Relaxed structures from a DFT study of interstitial N in GeO2 (P42/mnm)

They can include metastable forms and reference structures, such as a clean host or a free molecule. Learned potentials proposed many of the starting structures, and made any amorphous part.

A periodic cell (Ge32NO64, charge +3), relaxed in r2SCAN with forces of up to 0.17 eV/Å left:
97
Lattice="0 8.8233 -5.7402 8.8233 0 -5.7402 -8.8233 0 -5.7402" pbc="T T T"
O 0.871 7.926 -15.944
O -1.327 7.5 -14.377
O 1.333 5.692 -14.298
O 0.833 3.448 -12.89
O -0.832 5.269 -12.916
Ge -2.179 6.623 -12.911
Ge 2.21 6.631 -12.898
O -3.609 7.938 -12.892
O 5.228 7.924 -12.932
O 0.844 7.97 -12.94
Ge 8.523 8.792 -11.589
O -1.369 3.068 -11.482
O 2.996 3.07 -11.499
Ge 0 4.405 -11.482
Ge 4.416 4.431 -11.478
O -3.023 5.741 -11.488
O 1.363 5.737 -11.49
O 7.377 7.448 -11.492
O -1.362 7.516 -11.491
O 3.046 7.496 -11.483
Ge 4.408 8.816 -11.487
O -6.008 7.764 -11.362
N -6.825 8.694 -10.578
O -0.84 0.854 -10.066
Ge -2.233 2.21 -10.053
O -3.557 3.529 -10.058
O 0.838 3.489 -10.065
O -5.169 5.277 -10.062
O -0.832 5.277 -10.053
Ge -2.188 6.616 -10.062
Ge 2.197 6.624 -10.061
O -3.611 7.935 -10.07
O 0.843 7.948 -10.059
Ge 2.298 2.326 -9.962
O 5.228 3.549 -10.038
O 3.554 5.294 -10.047
Ge -6.58 6.333 -9.957
Ge 6.579 6.586 -10.033
O 5.242 7.934 -10.038
O -5.743 3.121 -8.67
O -5.816 7.46 -8.655
Ge -0.046 0.074 -8.56
O -3.036 1.324 -8.604
O 1.394 1.332 -8.633
O -1.359 3.075 -8.63
O 7.439 3.106 -8.611
Ge -4.35 4.395 -8.601
Ge -0.014 4.396 -8.617
Ge 4.409 4.472 -8.603
O -3.039 5.725 -8.638
O 1.347 5.714 -8.646
O 5.778 5.761 -8.591
O -1.389 7.508 -8.622
O 3.001 7.511 -8.59
Ge 4.405 8.819 -8.614
O 3.04 3.166 -8.54
Ge -6.521 2.278 -7.274
O -5.238 0.907 -7.156
O -0.832 0.918 -7.16
O 3.564 0.871 -7.188
Ge -2.181 2.244 -7.189
Ge 2.206 2.21 -7.152
Ge 6.583 2.244 -7.183
O -3.577 3.52 -7.162
O 0.833 3.534 -7.175
O 5.243 3.562 -7.193
O -5.252 5.275 -7.19
O -0.834 5.298 -7.18
Ge -2.245 6.58 -7.211
Ge 2.103 6.588 -7.236
O 0.753 7.926 -7.18
O 3.575 5.382 -7.132
O 5.795 1.303 -5.756
O -2.955 1.36 -5.754
Ge 4.447 4.4 -5.762
Ge 0.007 0.011 -5.739
Ge -4.262 0.128 -5.736
O 1.369 1.331 -5.742
O -1.371 3.111 -5.734
O 3.059 3.095 -5.744
Ge -0.027 4.393 -5.742
O -3.06 5.726 -5.747
O 1.393 5.739 -5.73
O -7.36 0.943 -5.577
O -0.82 0.904 -4.312
O 3.579 0.877 -4.309
O -5.048 1.096 -4.292
Ge -2.201 2.235 -4.292
Ge 2.216 2.2 -4.33
O 0.857 3.55 -4.303
O -0.827 5.308 -4.306
Ge -4.399 0.014 -2.874
Ge 0.002 0.005 -2.913
O -3.009 1.322 -2.861
O 1.405 1.324 -2.86
Ge -0.031 4.37 -2.865
O -0.827 0.95 -1.491

A periodic cell (Ge32NO64, charge +3), relaxed in r2SCAN with forces of up to 0.24 eV/Å left:
97
Lattice="0 8.8233 -5.7402 8.8233 0 -5.7402 -8.8233 0 -5.7402" pbc="T T T"
Ge -0.02 8.798 -17.186
O 0.834 7.927 -15.77
O -1.403 7.462 -14.355
Ge -0.02 8.797 -14.354
Ge 0.007 4.391 -14.322
O 1.338 5.745 -14.317
O 0.871 3.599 -12.854
O -0.875 5.262 -12.895
Ge -2.245 6.607 -12.902
Ge 2.219 6.633 -12.939
O 0.831 7.905 -12.902
O -3.546 7.997 -12.892
O 5.279 7.996 -12.908
O 3.098 7.586 -11.604
O 1.32 1.323 -11.467
O -1.377 3.019 -11.478
O 5.709 5.732 -11.454
O -3.133 5.755 -11.486
O -1.371 7.438 -11.463
O -5.758 7.472 -11.45
Ge -0.055 8.793 -11.518
O 3.039 3.046 -11.445
Ge -0.114 4.347 -11.447
O 7.421 7.463 -11.445
Ge -4.412 8.82 -11.441
O 1.198 5.859 -11.225
O -0.878 0.843 -10.03
Ge -2.212 2.213 -10.029
Ge 2.174 2.177 -10.029
O -3.582 3.534 -10.03
O 0.804 3.535 -10.03
O 5.314 3.49 -10.03
O 3.583 5.127 -10.031
O -5.312 5.249 -10.03
O -0.987 5.199 -10.03
N 1.456 6.53 -10.03
Ge 6.674 6.522 -10.031
Ge -6.627 6.609 -10.029
Ge -2.271 6.593 -10.031
Ge 3.413 6.853 -10.031
O 0.792 7.789 -10.03
O 5.06 7.815 -10.03
O -3.562 7.954 -10.028
O 1.197 5.859 -8.839
O -3.037 1.329 -8.61
O 1.32 1.323 -8.593
O -5.794 3.04 -8.589
O -1.376 3.02 -8.581
O 3.04 3.046 -8.613
Ge -0.113 4.347 -8.614
Ge 4.448 4.275 -8.572
Ge -4.458 4.396 -8.6
O 5.708 5.733 -8.607
O -3.131 5.754 -8.575
O -1.37 7.438 -8.598
O -5.76 7.471 -8.608
Ge -4.413 8.82 -8.616
Ge -4.394 0.149 -8.507
O 3.097 7.585 -8.455
Ge -0.052 8.792 -8.541
O -0.877 0.823 -7.183
O 3.563 0.919 -7.214
Ge 2.168 2.202 -7.174
Ge 6.623 2.172 -7.176
O -3.562 3.507 -7.191
O 0.873 3.6 -7.207
O 3.492 5.238 -7.218
O -0.873 5.262 -7.165
Ge -2.243 6.608 -7.159
O 0.831 7.904 -7.157
O -5.26 0.919 -7.103
Ge -6.654 2.204 -7.144
Ge -2.2 2.172 -7.142
O 5.262 3.509 -7.13
O -5.33 5.237 -7.102
Ge 2.221 6.634 -7.116
Ge 4.431 0.147 -5.811
O -3.034 1.32 -5.713
O 1.335 1.288 -5.73
O 5.786 1.328 -5.708
O -1.317 3.027 -5.733
O 3.031 3.04 -5.732
Ge -4.373 4.277 -5.75
Ge 0.009 4.39 -5.74
Ge 4.366 4.396 -5.72
O 1.338 5.745 -5.741
O -0.808 0.786 -4.289
O 3.553 0.846 -4.29
O -5.278 0.852 -4.289
Ge -2.161 2.164 -4.289
Ge 2.167 2.189 -4.29
O 0.853 3.535 -4.289
O -0.846 5.225 -4.291
O -3.035 1.322 -2.865
O 1.337 1.286 -2.849
O -1.317 3.026 -2.846
O -0.875 0.823 -1.397

A periodic cell (Ge78NO156, charge +3), relaxed in r2SCAN with forces of up to 0.12 eV/Å left:
235
Lattice="0 13.235 2.8701 -13.235 0 2.8701 8.8233 4.4117 11.4803" pbc="T T T"
O -5.225 0.816 1.436
O -0.833 0.863 1.436
Ge -2.232 2.209 1.436
O -0.866 5.259 1.435
Ge 0.06 8.71 2.843
O -7.457 1.33 2.864
O -3.05 1.29 2.867
O -11.827 1.379 2.882
O 1.409 1.377 2.855
O -5.751 3.037 2.864
O -1.357 3.045 2.869
Ge -4.429 4.407 2.863
Ge -0.003 4.404 2.87
O 1.351 5.746 2.864
O -3.081 5.76 2.864
O -5.793 7.427 2.868
O -1.34 7.456 2.88
Ge -4.521 8.75 2.889
O -3.194 10.287 3.109
O -9.675 0.878 4.306
Ge -6.626 2.209 4.308
Ge -2.229 2.223 4.318
Ge 2.24 2.23 4.334
Ge -10.974 2.269 4.303
O -12.377 3.546 4.302
O -7.964 3.543 4.293
O -3.565 3.55 4.295
O 0.861 3.543 4.305
O -9.674 5.252 4.303
O -5.286 5.254 4.301
O -0.863 5.255 4.303
Ge -11.01 6.582 4.297
Ge -6.656 6.571 4.3
Ge -2.217 6.591 4.301
Ge 2.239 6.571 4.307
O 0.903 7.918 4.304
O -7.968 7.952 4.297
O -3.582 7.958 4.303
O -5.368 9.63 4.307
O -0.806 9.563 4.304
O -9.698 9.675 4.319
Ge -6.67 11.03 4.309
N -2.94 10.963 4.307
Ge -0.987 11.296 4.305
O -3.613 12.225 4.307
O 0.67 12.258 4.305
O -3.195 10.287 5.5
O -5.759 3.056 5.738
O -1.366 3.079 5.75
Ge -8.804 4.4 5.738
Ge -4.422 4.402 5.739
Ge -0.001 4.403 5.744
O -7.488 5.74 5.745
O 1.351 5.75 5.746
O -3.08 5.764 5.735
O -5.795 7.428 5.737
O -10.169 7.456 5.733
O -1.339 7.461 5.722
O 3.067 7.46 5.747
Ge -4.521 8.749 5.72
Ge -8.817 8.79 5.732
O -11.922 10.175 5.75
O 1.313 10.177 5.73
O -5.778 11.881 5.743
Ge -8.829 13.249 5.741
O -10.152 3.079 5.755
O 3.082 3.071 5.76
Ge 0.061 8.712 5.765
O -7.502 10.169 5.752
O -10.214 11.904 5.761
Ge -4.462 13.241 5.792
Ge 0.057 13.418 5.831
O -1.284 12.021 5.886
O -3.527 8.029 7.126
O -0.895 9.682 7.113
Ge -6.612 2.2 7.177
Ge -2.21 2.207 7.182
O -7.953 3.545 7.178
O 5.284 3.544 7.181
O -3.556 3.553 7.169
O 0.858 3.55 7.181
O -9.664 5.253 7.178
O -5.278 5.264 7.169
O -0.859 5.277 7.172
O 3.566 5.258 7.172
Ge -6.632 6.591 7.19
Ge -2.208 6.616 7.163
Ge 2.227 6.589 7.182
O -7.964 7.945 7.175
O 0.87 7.957 7.209
O -9.672 9.639 7.178
O -5.263 9.692 7.152
O 3.54 9.681 7.162
Ge -10.952 10.951 7.175
Ge -6.639 11.028 7.184
Ge 2.204 11.04 7.177
Ge -2.175 11.074 7.222
O -3.558 12.35 7.17
O -7.988 12.373 7.176
O 0.893 12.436 7.189
O -5.274 14.089 7.203
O -0.835 14.166 7.235
O -5.753 3.064 8.607
O -1.351 3.065 8.613
O 3.072 3.062 8.625
Ge -8.803 4.401 8.613
Ge -4.41 4.413 8.597
Ge -0.006 4.411 8.608
Ge 4.418 4.405 8.595
O -7.474 5.753 8.624
O -3.075 5.783 8.592
O 1.35 5.753 8.611
O 5.765 5.75 8.612
O -5.754 7.479 8.596
O -1.355 7.497 8.588
O 3.068 7.472 8.609
Ge -8.809 8.795 8.621
Ge -4.414 8.828 8.598
Ge -0.016 8.842 8.615
Ge 4.402 8.83 8.608
O -7.482 10.161 8.612
O -3.057 10.184 8.588
O 1.321 10.193 8.595
O -10.211 11.904 8.589
O -5.765 11.885 8.608
O -1.33 11.906 8.631
O 3.069 11.886 8.613
Ge -8.819 13.245 8.616
Ge -4.416 13.228 8.637
Ge 4.415 13.235 8.621
O -7.476 14.579 8.612
O -3.068 14.57 8.613
O 1.368 14.595 8.624
Ge 0.027 13.256 8.651
O -3.541 3.564 10.029
O 0.851 3.557 10.047
O -5.263 5.281 10.029
O -0.86 5.283 10.037
O 3.553 5.27 10.02
Ge -6.607 6.624 10.047
Ge -2.204 6.632 10.024
Ge 2.19 6.628 10.037
Ge 6.596 6.641 10.037
O -3.551 7.979 10.03
O 0.855 7.975 10.038
O -5.266 9.692 10.032
O -0.868 9.695 10.038
O 3.538 9.678 10.042
Ge -6.622 11.028 10.049
Ge 2.21 11.037 10.042
O -7.979 12.369 10.045
O -7.964 7.96 10.055
O 5.259 7.967 10.052
Ge -2.207 11.036 10.063
O -3.554 12.369 10.052
O 0.87 12.383 10.065
O 5.274 12.383 10.061
O -9.682 14.095 10.052
O -5.274 14.087 10.057
O -0.854 14.103 10.061
O 3.561 14.098 10.06
Ge 2.212 15.446 10.063
Ge -4.385 4.434 11.442
Ge 4.361 4.421 11.432
Ge -0.013 4.416 11.472
O 1.363 5.744 11.48
O 5.775 5.704 11.486
O -3.05 5.78 11.464
O -5.772 7.498 11.472
O -1.339 7.493 11.457
O 3.072 7.454 11.478
O 7.466 7.461 11.484
Ge -4.417 8.829 11.473
Ge -0.001 8.832 11.471
Ge 4.399 8.828 11.479
O -7.485 10.171 11.483
O -3.07 10.171 11.482
O 1.341 10.172 11.465
O 5.742 10.184 11.488
O -5.765 11.888 11.483
O -1.351 11.892 11.488
O 3.073 11.883 11.494
O 7.466 11.894 11.493
Ge -4.414 13.23 11.49
Ge -0.006 13.238 11.495
Ge 4.41 13.238 11.493
O -7.476 14.579 11.482
O -3.072 14.581 11.483
O 1.35 14.579 11.491
O 5.768 14.593 11.504
O -5.246 5.345 12.857
O -0.86 5.28 12.912
Ge 2.198 6.62 12.909
Ge -2.18 6.65 12.882
O -3.558 7.959 12.91
O 0.86 7.962 12.903
O 5.258 7.956 12.913
O -5.278 9.68 12.918
O -0.858 9.684 12.905
O 3.536 9.67 12.911
Ge -6.622 11.031 12.917
Ge -2.211 11.028 12.916
Ge 2.181 11.013 12.899
Ge 6.612 11.024 12.917
O -3.559 12.377 12.923
O 0.853 12.375 12.921
O -5.282 14.096 12.921
O -0.875 14.089 12.924
O 3.562 14.103 12.94
Ge -6.612 15.443 12.902
Ge -2.21 15.438 12.914
Ge 2.186 15.443 12.919
Ge 6.65 15.483 12.872
O 5.271 16.763 12.928
O 5.297 12.438 12.962
O 7.928 14.087 12.975
O 7.542 16.431 14.205
Ge -4.355 4.596 14.26
O -1.333 7.494 14.33
Ge -4.417 8.824 14.345
Ge 0.004 8.825 14.336
O -3.063 10.157 14.347
O 1.333 10.153 14.337
Ge -4.43 13.242 14.343
O 1.321 14.586 14.35
O -5.736 16.314 14.333
O -1.351 16.296 14.349
O -1.348 11.877 14.352
Ge -0.018 13.231 14.352
O -3.097 14.6 14.365
O 3.049 16.294 14.357
O -3.544 12.361 15.751
Ge -2.212 15.449 15.781
O -3.518 16.849 15.773
O 0.83 16.787 15.79

A periodic cell (Ge32NO64, charge +3), relaxed in HSE06 with forces of up to 0.20 eV/Å left:
97
Lattice="0 8.8233 -5.7402 8.8233 0 -5.7402 -8.8233 0 -5.7402" pbc="T T T"
Ge -0.017 8.799 -17.183
O 0.834 7.936 -15.769
O -1.4 7.453 -14.358
Ge -0.017 8.799 -14.356
Ge 0.01 4.39 -14.317
O 1.344 5.754 -14.314
O 0.858 3.592 -12.851
O -0.871 5.25 -12.891
Ge -2.243 6.606 -12.903
Ge 2.228 6.642 -12.947
O 0.836 7.916 -12.901
O -3.549 8.004 -12.89
O 5.274 8.004 -12.91
O 3.111 7.565 -11.605
O 1.33 1.33 -11.464
O -1.388 3.013 -11.476
O 5.733 5.725 -11.459
O -3.125 5.758 -11.484
O -1.378 7.437 -11.468
Ge -0.057 8.793 -11.52
O 3.038 3.049 -11.445
Ge -0.125 4.34 -11.443
O -5.762 7.471 -11.447
O 7.423 7.452 -11.442
Ge -4.407 8.822 -11.441
O 1.193 5.862 -11.215
O -0.877 0.839 -10.03
Ge -2.223 2.207 -10.031
Ge 2.177 2.181 -10.028
O -3.588 3.536 -10.03
O 0.788 3.532 -10.03
O 5.3 3.493 -10.03
O -5.307 5.247 -10.029
O -0.991 5.189 -10.03
O 3.623 5.16 -10.03
N 1.445 6.528 -10.029
Ge 6.683 6.507 -10.029
Ge -6.628 6.606 -10.031
Ge -2.269 6.594 -10.029
Ge 3.397 6.865 -10.03
O 0.78 7.778 -10.03
O 5.042 7.809 -10.03
O -3.564 7.96 -10.029
O 1.193 5.862 -8.846
O -3.044 1.332 -8.607
O 1.329 1.329 -8.595
O -5.799 3.038 -8.588
O -1.389 3.012 -8.584
O 3.039 3.05 -8.614
Ge -0.125 4.339 -8.616
Ge 4.451 4.284 -8.568
Ge -4.457 4.399 -8.6
O 5.732 5.725 -8.601
O -3.126 5.758 -8.576
O -1.377 7.438 -8.592
O -5.764 7.47 -8.612
Ge -4.408 8.821 -8.618
Ge -4.392 0.147 -8.507
O 3.112 7.565 -8.454
Ge -0.056 8.793 -8.54
O -0.873 0.818 -7.185
O 3.564 0.908 -7.211
Ge 2.17 2.204 -7.174
Ge 6.623 2.174 -7.181
O -3.57 3.512 -7.187
O 0.859 3.592 -7.208
O 3.498 5.24 -7.212
O -0.871 5.251 -7.169
Ge -2.244 6.606 -7.158
O 0.836 7.916 -7.159
O -5.259 0.908 -7.108
Ge -6.654 2.204 -7.147
Ge -2.2 2.175 -7.137
O 5.253 3.513 -7.133
O -5.326 5.239 -7.108
Ge 2.229 6.643 -7.109
Ge 4.431 0.146 -5.812
Ge -4.372 4.284 -5.752
O -3.03 1.327 -5.714
O 1.335 1.293 -5.731
O 5.778 1.33 -5.712
O -1.322 3.024 -5.732
O 3.024 3.038 -5.732
Ge 0.011 4.39 -5.744
Ge 4.366 4.399 -5.719
O 1.343 5.753 -5.746
O -0.804 0.778 -4.29
O 3.554 0.843 -4.29
O -5.267 0.85 -4.289
Ge -2.167 2.172 -4.291
Ge 2.162 2.19 -4.29
O 0.851 3.542 -4.29
O -0.835 5.222 -4.29
O -3.029 1.328 -2.866
O 1.335 1.293 -2.849
O -1.323 3.023 -2.848
O -0.872 0.818 -1.395

A periodic cell (Ge32NO64, charge +3), relaxed in DD-RSH-CAM with forces of up to 0.18 eV/Å left:
97
Lattice="0 8.8233 -5.7402 8.8233 0 -5.7402 -8.8233 0 -5.7402" pbc="T T T"
Ge -0.017 8.802 -17.182
O 0.832 7.942 -15.77
O -1.4 7.447 -14.358
Ge -0.016 8.802 -14.358
Ge 0.012 4.387 -14.313
O 1.349 5.758 -14.313
Ge 2.235 6.652 -12.957
O 0.851 3.587 -12.853
O -0.865 5.244 -12.889
Ge -2.241 6.605 -12.902
O 0.838 7.924 -12.903
O -3.551 8.007 -12.888
O 5.273 8.007 -12.911
O 3.117 7.556 -11.613
O 1.335 1.334 -11.462
O -1.396 3.01 -11.476
O -3.121 5.759 -11.484
O -1.381 7.435 -11.47
Ge -0.059 8.792 -11.523
O 3.035 3.053 -11.445
Ge -0.13 4.336 -11.441
O 7.424 7.447 -11.442
O -5.764 7.469 -11.441
O 1.186 5.87 -11.205
O -0.876 0.836 -10.03
Ge -2.228 2.206 -10.03
Ge 2.179 2.183 -10.031
O -3.595 3.538 -10.03
O 0.778 3.531 -10.03
O 5.294 3.493 -10.03
O -5.303 5.242 -10.03
O -0.993 5.184 -10.03
O 3.653 5.173 -10.03
N 1.434 6.533 -10.03
Ge 6.691 6.497 -10.03
Ge -6.627 6.604 -10.028
Ge -2.27 6.592 -10.03
Ge 3.379 6.871 -10.03
O 0.766 7.765 -10.03
O 5.02 7.811 -10.03
O -3.564 7.964 -10.03
O 1.186 5.87 -8.857
O -3.047 1.335 -8.608
O 1.335 1.335 -8.598
O -5.804 3.036 -8.586
O -1.396 3.01 -8.584
O 3.034 3.053 -8.616
Ge -0.13 4.337 -8.619
Ge 4.451 4.288 -8.568
Ge -4.456 4.398 -8.599
O 5.749 5.722 -8.598
O -3.12 5.759 -8.576
O -1.381 7.434 -8.59
O -5.764 7.47 -8.617
Ge -4.393 0.145 -8.505
Ge -0.059 8.792 -8.537
O 3.116 7.556 -8.447
O -0.87 0.816 -7.187
O 3.563 0.903 -7.212
Ge 2.169 2.204 -7.173
Ge 6.624 2.175 -7.183
O -3.575 3.515 -7.184
O 0.851 3.588 -7.207
O -0.864 5.244 -7.171
O 3.504 5.241 -7.208
Ge -2.241 6.604 -7.157
O 0.838 7.923 -7.156
O -5.26 0.902 -7.108
Ge -6.654 2.204 -7.145
Ge -2.2 2.175 -7.138
O 5.248 3.515 -7.135
O -5.319 5.241 -7.111
Ge 2.236 6.653 -7.101
Ge 4.431 0.145 -5.815
Ge -4.372 4.289 -5.751
Ge -4.404 0.001 -5.701
O -3.025 1.331 -5.714
O 1.336 1.298 -5.729
O 5.776 1.335 -5.712
O -1.328 3.02 -5.729
O 3.019 3.036 -5.733
Ge 0.013 4.387 -5.746
Ge 4.367 4.397 -5.72
O -3.075 5.723 -5.722
O 1.349 5.759 -5.746
O -5.257 0.85 -4.29
O -0.8 0.767 -4.29
O 3.552 0.836 -4.29
Ge -2.173 2.177 -4.289
Ge 2.16 2.19 -4.289
O 0.851 3.546 -4.289
O -0.827 5.217 -4.29
Ge -4.404 0 -2.878
O -3.026 1.331 -2.864
O 1.335 1.297 -2.85
O -1.327 3.021 -2.85
O -0.87 0.816 -1.392
